In the lab, ScAg4 (I4/m) at ambient pressure shows a = 6.574, c = 4.069 Å (diffraction). tetragonal ScAg4 (space group I4/m) (under an applied pressure of 2 GPa) was studied in PBEsol, where its unit cell dimension a equals 6.486 Å, its c-axis length equals 4.013 Å, its theoretical density equals 9.371 g/cc, its mean NN distance equals 2.865 Å, its distance from scandium to the closest atom in its first coordination shell equals 2.872 Å and its longest center-to-vertex distance in the Sc coordination polyhedron equals 2.901 Å.
Within LDA, Ba2HfRuO6 (space group P4/mmm) (-0.8% biaxial strain in the (001) plane) (remark: not the ground state) is found to have a mean density of states in a window of roughly ±0.2 eV centred on EF of 0.451 states/eV per atom, a spin polarization P close to the Fermi level of 2.22 % and a largest atomic spin magnetic moment of 0.072 μB.
Within LDA (VWN), hexagonal Hf3Pt (space group P6_3/mmc) (under an applied pressure of 10 GPa) is found to have a mean density of states in a window of roughly ±0.2 eV centred on EF of 0.951 states/eV per atom.
trigonal In2GaAs2Sb (space group P-3m1) was studied in WC, where its mean density of states in a window of roughly ±0.2 eV centred on EF equals 0.507 states/eV per atom.
orthorhombic MgPb2S2Se (space group Imm2) ((100) in-plane biaxial strain of +1%) was studied in optB86b-vdW, where its electron effective mass equals 0.24 m0.
Within PBE, tetragonal Mg2CrMoO8 (space group I-4m2) (remark: doubtful) is found to have a calculated lowest direct bandgap of 2.484 eV.
monoclinic Cr12B3As2P4 (space group Pm) was studied in PBE, where its largest atomic spin magnetic moment equals 1.410 μB.
A 2D sheet of InSbTe3 was studied in HSE06@PBE (remark: doubtful), where its CBM depth below vacuum equals 4.32 eV.
Within r2SCAN, cubic calcium titanate (space group Pm-3m) is found to have an electron effective mass of 0.59 m0.
Within PBE, tetragonal FeCo2IrAl8 (space group P4/mmm) (under an applied pressure of 4 GPa) is found to have a mean density of states in a window of roughly ±0.4 eV centred on EF of 0.558 states/eV per atom.
trigonal MgCdZnSe3 (space group P3m1) was studied in GW (G₀W₀@PBE), where its calculated energy band gap equals 2.00 eV.
As measured, unstrained CuI (F-43m) has a volume of 27.74 Å³/atom (diffraction). trigonal copper(I) iodide (space group P3m1) ((0001) in-plane biaxial strain of +2%) was studied in r2SCAN+D3(BJ), where its V/N equals 26.8 Å3/atom.
Experiment gives unstrained La4Ti3O12 (R-3) a band gap of 3.95 eV (powder, diffuse reflectance onset). rhombohedral La4Ti3O12 (space group R-3) ((0001) in-plane biaxial strain of -2.25%) was studied in HSE06, where its calculated lowest direct bandgap equals 4.665 eV.
Within PBEsol, rhombohedral Ti3HfCP3 (space group R3m) (uniaxial ε_[0001] = -4.5%, ε⊥ = 0) is found to have a mean density of states in a window of roughly ±0.2 eV centred on EF of 0.487 states/eV per atom.
Within PBEsol, trigonal Si3C2Ge (space group P3m1) (under an applied pressure of 15 GPa) is found to have a mean density of states in a window of roughly ±0.4 eV centred on EF of 0.163 states/eV per atom.
monoclinic Na2In2S3 (space group C2/m) (under biaxial strain of +1.6% in the (010) plane, other dimensions fixed) was studied in PBE, where its mean NN distance equals 2.701 Å, its distance from indium to the closest atom in its first coordination shell equals 2.544 Å and its longest center-to-vertex distance in the In coordination polyhedron equals 2.791 Å.
monoclinic Sc2YGaSiO8 (space group Cm) was studied in r2SCAN (remark: doubtful), where its direction-averaged hole mass mh (harmonic mean) equals 2.785 m0.
Al2NAs (space group P3m1) (on the lattice of Al2NP) was studied in r2SCAN+SOC, where its mean density of states in a window of roughly ±0.2 eV centred on EF equals 0.281 states/eV per atom.
Within PBEsol, monoclinic Zn2GaAl3O8 (space group Cm) (under uniaxial strain of +1% in the [010] direction) is found to have a calculated energy band gap of 2.25 eV.
Within MEAM (force field), MnFeCoNi (space group Pmm2) (-0.8% uniaxial strain along [100]) is found to have a V/N of 11.5 Å3/atom.
CuPt-ordered GaAlAs2 (space group R3m) (under uniaxial strain of +0.75% in the [0001] direction) was studied in PBEsol (remark: without LO-TO splitting), where its top zone-centre optical mode equals 354 cm-1.
A 2D sheet of H2CdO2 (strained +2% along both in-plane axes) was studied in PET-OMat-S (machine-learned potential), where its lowest optical-branch frequency at the BZ center (negative for an imaginary mode) equals 197.2 cm-1.
WP (space group P-6m2) was studied in LDA, where its mean density of states in a window of roughly ±0.2 eV centred on EF equals 0.370 states/eV per atom and its mean Fermi speed equals 6.989 10⁵ m/s.
rhombohedral Ru4Pb3Si (space group R3) (constrained to the Ru4Ge3Si lattice) was studied in r2SCAN, where its mean density of states in a window of roughly ±0.2 eV centred on EF equals 0.555 states/eV per atom.